First-principles data

LDA gives C15 TiCo2 [Fd-3m] (+3% biaxial strain in the (110) plane) a density of states within about 0.2 eV of the Fermi energy of 1.498 states/eV per atom, an E_strain of 27.83 meV/atom and an average of the two in-plane principal stresses (tension taken as positive) of 12.13 GPa.
HSE06 gives CdCuOS [P4/nmm] (-1.5% biaxial strain in the (100) plane) a lowest zone-centre optic mode frequency (negative when imaginary) of -169.9 1/cm.
HSE06 gives orthorhombic ordered Cs0.75K0.25I [No. 65] a speed of sound (shear waves, polycrystal) of 1.136 km/s and an elastic-constant Debye temperature TD of 98.40 K.
r2SCAN+SOC gives AlB2-type B2Cr [No. 191] (+1.5% isotropic strain within the (11-20) plane) a magnetization M of 0.69 μB/atom.
LDA gives tetragonal H2LaO2Y [No. 115] (1/1 superlattice) an electron effective mass m* of 0.59 m₀.
r²SCAN predicts that orthorhombic ordered In0.5Ga0.5Pd [No. 63] has a V/N of 16.1 Å3/atom.
rigid-ion Morse (force field) predicts that hexagonal Ba2O9SrZr3 [No. 194] has a highest Γ-point phonon frequency of the simulation cell of 968.9 1/cm.
HSEsol predicts that Zr2HfN [P63/mmc] has a density of states within about 0.2 eV of the Fermi energy of 0.635 states/eV per atom.
PBEsol gives tetragonal MgPt2ScY [No. 119] (+1% isotropic strain within the (001) plane) a V/N of 20.5 Å3/atom.
DD-PBE0 predicts that triclinic ordered Sn0.25Ge0.75O [No. 1] has a calculated bandgap of 2.78 eV.
r²SCAN gives tetragonal GeHg2Te4 [No. 121] a calculated bandgap of 0.78 eV. Experimentally, GeHg2Te4 (I-4) has a band gap of 0.4 eV (polycrystal, Goldsmid-Sharp estimate from the measured Seebeck maximum).
r²SCAN predicts that trigonal Ca3NbO9Sn2 [No. 164] has a V/N of 13.0 Å3/atom.